Simulation summary

- orthorhombic cobalt gold silicide (CoAuSi2) (Pmn21, #31): DFT-PBE heat of formation -0.11 eV/atom
- CoFe (P-3m1), Ni substituting for Co, under +1.5% of biaxial strain in the (0001) plane, 12.5% Ni: DFT-PBEsol (remark: not the ground state; doubtful) lattice parameter a 2.485 Å, mean distance between the dopant and its 12 nearest neighbours 2.458 Å
- orthorhombic ordered Sc0.5In0.5N (Pmn21, #31), C-on-N substitution (CN) (next to 1 In and 3 Sc), 1 in 16: AM05 (remark: doubtful) theoretical largest energy gap near the Fermi level 1.161 eV
- La3InC (Pm-3m), S substituting for C, 25% S: DFT-PBEsol electronic density of states near the Fermi level (within about 0.4 eV) 0.664 states/eV per atom
- YSc2In2N5 (Imm2), (010) surface, 4.6 Å film: PW91 ionisation energy 3.94 eV
- monoclinic PbSn2Ge8Si3 (Cm, #8): AM05 (remark: doubtful) electronic density of states near the Fermi level (within about 0.4 eV) 0.109 states/eV per atom
- ε-FeSi(001) (P213, #198), 11.1 Å film: rSCAN (remark: doubtful: it includes the strain energy of another functional's geometry) surface energy per unit area 2.65 J m-2
- trigonal ordered In0.5Ga0.5Se (P-3m1, #164), ultrathin sheet, 3 layers: PBEsol+D3(BJ) effective mass of electrons 0.13 m0
- monoclinic Ni2Pt2GeSi3 (Pm, #6), neutral Pt vacancy defect (VPt) (site 2 of 2), 32-atom cell, from the pure elements: PW91 (remark: doubtful: it includes the strain energy of another functional's geometry) E_f 1.53 eV
- monoclinic ordered Sc0.6Al0.4N(100) (C2/m, #12), 17.6 Å film: DFT-PBE electron affinity (EA) 2.86 eV
- tetragonal gallium phosphide (GaP) (I-4m2, #119), Zn-on-Ga substitution (ZnGa), under +2.4% of biaxial strain in the (001) plane, 1 in 16: DFT-PBEsol energy of substitution 0.84 eV
- monoclinic ordered Ge0.5Si2.5N4 (Pm, #6), neutral N self-interstitial (N_i), 28-atom cell: AM05 cell spin magnetic moment 1 Bohr magnetons, largest local spin magnetic moment μ_spin 0.541 Bohr magnetons
- hexagonal intermetallic Cu3Sn(0001) (P63/mmc, #194), 4.3 Å film: DFT-PBEsol surface energy per unit area 1.12 J m-2
- orthorhombic sodium lithium tantalum oxide (NaLiTa2O6) (Cmmm, #65): DFT (LDA) (remark: doubtful: the cell and its end members may not have kept one structure) E_mix (ref. NaTaO3 and LiTaO3, both P4/mbm) 3.615 meV atom⁻¹
- cubic LaOF (F-43m, #216): SevenNet-0+D3(BJ) (machine-learned potential) V/N 15.6 Å3/atom; vs experimental value: LaOF (R-3m): volume 15.96 Å³/atom (diffraction)
- In4GaAs5 (Cm): WC theoretical HOMO-LUMO gap 0.000 eV